With PET-MAD-S 1.6 (machine-learned potential), we obtain for hexagonal cesium rubidium potassium antimonide Cs4RbKSb2 (P-6m2, no. 187) a V/N of 52.7 A^3/atom.

Calculations on rhombohedral iridium cobalt nickel silicide IrCoNi2Si8 (R-3m, no. 166) (6 GPa) with HSE03 yield a V/N of 12.9 A^3/atom.

Calculations on orthorhombic La4HF3Cl8 (Imm2, no. 44) (0.5 GPa) with MACE-MPA-0+D3(BJ) (machine-learned potential) yield a V/N of 23.1 A^3/atom.

With MACE-MPA-0 (machine-learned potential), we obtain for tetragonal intermetallic CaPdNiGa2 (I-4m2, no. 119) (2.5 GPa) (remark: doubtful: it relaxed to a cell whose proportions differ from the given one's by over 8%) a V/N of 17.8 A^3/atom.

Calculations on hexagonal molybdenum germanide Mo3Ge (P6_3/mmc, no. 194) with HSE06 hybrid DFT yield a V/N of 15.1 A^3/atom.

With HSE06 hybrid DFT, we obtain for orthorhombic YC (yttrium monocarbide) (Cmcm, no. 63) a V/N of 16.0 A^3/atom.

With MACE-MPA-0 (machine-learned potential), we obtain for rhombohedral intermetallic Hf7Co6 (R-3m, no. 166) a V/N of 15.9 A^3/atom.

With r2SCAN meta-GGA, we obtain for orthorhombic vanadium molybdenum boride VMoB2 (Amm2, no. 38) a V/N of 9.7 A^3/atom.

With PET-OMAD-S (machine-learned potential), we obtain for Al3N2As (I-4m2) a V/N of 13.7 A^3/atom.

Calculations on CsRbK2Sr4Bi4 (I4mm) (+0.8% biaxial strain in the (001) plane) with r2SCAN meta-GGA yield a V/N of 48.3 A^3/atom.

Calculations on rhombohedral LaYSbBi (R3m, no. 160) with PET-MAD-S 1.6 (machine-learned potential) yield a V/N of 33.4 A^3/atom.

Calculations on orthorhombic intermetallic Cd2LaNi (Cmcm, no. 63) (+1.5% axial strain in the [010] direction) with SevenNet-l3i5 (machine-learned potential) yield a V/N of 22.5 A^3/atom.

Calculations on CSe2 (P42/mnm) with PBEsol+D3 yield a V/N of 27.7 A^3/atom.

With DFT (PBEsol), we obtain for alpha-boron oxide (starting from the P3121 structure) a V/N of 9.1 A^3/atom. Experiment gives it a volume of 9.05 Å³/atom (diffraction).

With SG4, we obtain for rhombohedral intermetallic V4W3 (R-3m, no. 166) a V/N of 14.1 A^3/atom.

With rev-vdW-DF2, we obtain for trigonal TlGeS3 (P-31m, no. 162) a V/N of 23.4 A^3/atom.

With r2SCAN meta-GGA, we obtain for orthorhombic magnesium zinc sulfide MgZn5S6 (C222, no. 21) (-2% axial strain in the [001] direction) a V/N of 19.9 A^3/atom.

Calculations on monoclinic Al3GaBP5 (Cm, no. 8) (+1% axial strain in the [001] direction) with HSE06 hybrid DFT yield a V/N of 18.5 A^3/atom.

Calculations on ScHfNO2 (I212121) (-1% biaxial strain in the (001) plane) with HSE06 hybrid DFT yield a V/N of 12.0 A^3/atom.

With DFT (PBEsol), we obtain for hexagonal intermetallic NpAlGa (P6/mmm, no. 191) (P6/mmm atomic arrangement with 40% mixed pairs) a V/N of 18.0 A^3/atom.

Calculations on orthorhombic Hf2ZrGeSe8 (Cmmm, no. 65) with DFT (PBEsol) yield a V/N of 25.2 A^3/atom.

With r2SCAN meta-GGA, we obtain for Hg2ZnSSe2 (Cmc21) a V/N of 25.9 A^3/atom.

With SG4, we obtain for orthorhombic vanadium tungsten boride VWB4 (Pmma, no. 51) a V/N of 8.2 A^3/atom.

Calculations on trigonal ReWS3Se (P3m1, no. 156) with HSE06+D3(BJ) yield a V/N of 17.4 A^3/atom.